According to DFT (r2SCAN), the (11-22) surface of BiAlGaInSb2 in P3m1, trigonal has a surface formation energy of 0.53 J/m^2.
At the r2SCANh level, Pb4La4Ti7O24 in P3 shows an atomic volume of 12.2 Å³ per atom.
At the DFT (r2SCAN) level, GaGe8As in R3m, rhombohedral shows a total magnetic moment per atom of 0.00 μB/atom.
According to hybrid DFT (HSE06), Ga2Zn2SrN4 in P4/m, tetragonal has a computed band gap of 2.30 eV.
At the r2SCAN+rVV10 level, SnCsCl3 in R3c, rhombohedral shows an atomic volume of 33.6 Å³ per atom. Measurements on SnCsCl3 (Pm-3m) find a volume of 33.35 Å³/atom (diffraction).
At the DFT (r2SCAN) level, the (0001) surface of Tc7OsN4 in R3m, rhombohedral shows a surface formation energy of 1.24 J/m^2.
At the r2SCAN+U level, CrTaO4 in P2/m shows a bulk modulus K of 130 GPa. In experiments on CrTaO4 (alloy, P42/mnm), the bulk modulus is 181 GPa.
According to DFT (r2SCAN), ScY2CS2 in P6_3/mmc, hexagonal has a spin polarization of the current (negative for minority spin) of -30 %, an ωp,min over all directions of 2.12 eV, a plasma frequency maximized over polarization directions of 2.53 eV, a ρλ product of 37.7 10⁻¹⁶ Ω m², a ρλ along the best axis of 32.5 10⁻¹⁶ Ω m² and a (ρλ)_max (worst axis) of 55.6 10⁻¹⁶ Ω m².
According to Boltzmann equation in PET-MAD, on a structure that the potential relaxed and DFT didn't, SnAl2CdSb4 in I-4, tetragonal (temperature: 300) has a fractional contribution of the wave-like channel to κph at T = 300 K from the BTE using a machine-learning potential (MLP) of 0.49 %, a fraction of the scattering of heat-carrying phonons arising from four-phonon (4ph) processes at 300 K in a Boltzmann transport calculation with a machine learning interatomic potential (MLIP) of 15.1 %, a phonon MFP at 50% of cumulative κL at 300 K from the Boltzmann transport equation with an MLIP of 396.0 nm, a phonon thermal conductivity along a at 300 K from the BTE with MLIP force constants of 11.48 W/(m K), a phononic thermal conductivity κph parallel to the crystallographic b axis at 300 K from the BTE with a machine learning potential (MLP) of 11.48 W/(m K) and a κph ∥ c (300 K, BTE, ML potential) of 9.72 W/(m K).
At the r2SCAN+U level, FeMg2F6 in P4_2/mnm, tetragonal shows a computed minimum vertical gap between the valence and conduction bands of 3.62 eV.
At the DFT-PBEsol level, MnSiP5 in P1 shows a bulk modulus K of 141 GPa.
According to DFT (r2SCAN), RhLi3 in Pnma, orthorhombic has an atomic volume of 14.2 Å³ per atom.
According to r2SCAN+rVV10, the (10-12) surface of BaAu2 in P6/mmm has an electron work function of 3.01 eV.
At the DFT (r2SCAN) level, CdPdMg4Ca in Cmcm, orthorhombic shows a bulk modulus K of 47 GPa.
At the DFT (r2SCAN) level, the (010) surface of ε-SnCu3 in Pmmn, orthorhombic shows an electron work function of 4.66 eV.
At the hybrid DFT (HSE06) level, Be3As2 in P-1, triclinic (temperature: 300) shows a highest principal lattice thermal conductivity at 300 K from the Peierls–Boltzmann equation with the HSE06 hybrid functional of 10.54 W/(m K), a HSE06-BTE average κ_lat at 300 K with no isotope scattering of 7.25 W/(m K), a relative contribution of four-phonon processes to the scattering of heat-carrying modes at 300 K, from the Boltzmann transport equation with HSE06 of 13.3 %, a phonon mean free path at 50% cumulative lattice thermal conductivity at 300 K (BTE, HSE06) of 23.1 nm, an a-axis lattice thermal conductivity at 300 K (BTE, HSE06) of 6.32 W/(m K) and a BTE-calculated LTC along the b axis at 300 K using HSE06 of 10.51 W/(m K).
According to r2SCAN+U, Mg3Mn5O16B4 in P1, triclinic has an atomic volume of 9.9 Å³ per atom.
According to Boltzmann equation in r2SCAN, V2Na5KO2S6 in Pna2_1, orthorhombic (temperature: 300) has a mean phonon Γ/ω at 300 K (r2SCAN BTE) of 8.83 %.
According to DFT (r2SCAN), the (101) surface of CuZrHf in C2/m, monoclinic has a surface formation energy of 1.84 J/m^2.
According to DFT (r2SCAN), Zr6N5 in C2/m, monoclinic has a G of 123 GPa and a Young's modulus of 313 GPa.
At the the Boltzmann equation for a metal (r2SCAN, scaled by Ziman's formula, with PBEsol's spin-orbit correction) level, Ga4ZnTaHfGe in Pmm2, orthorhombic (spin-orbit: if heavy) shows a r2SCAN Ziman electron-phonon resistivity at 77 K, SOC-corrected where applicable of 2.30 micro-ohm cm.
According to DFT (r2SCAN), Zr7N in R-3, rhombohedral has an atomic volume of 21.0 Å³ per atom.
According to r2SCAN+rVV10, the (0001) surface of Hf4AsN4Br2 in R-3m, rhombohedral has a surface formation energy of 0.14 J/m^2.
At the DFT-PBEsol level, Ti4LiN4 in I4/mmm, tetragonal shows a bulk modulus K of 182 GPa.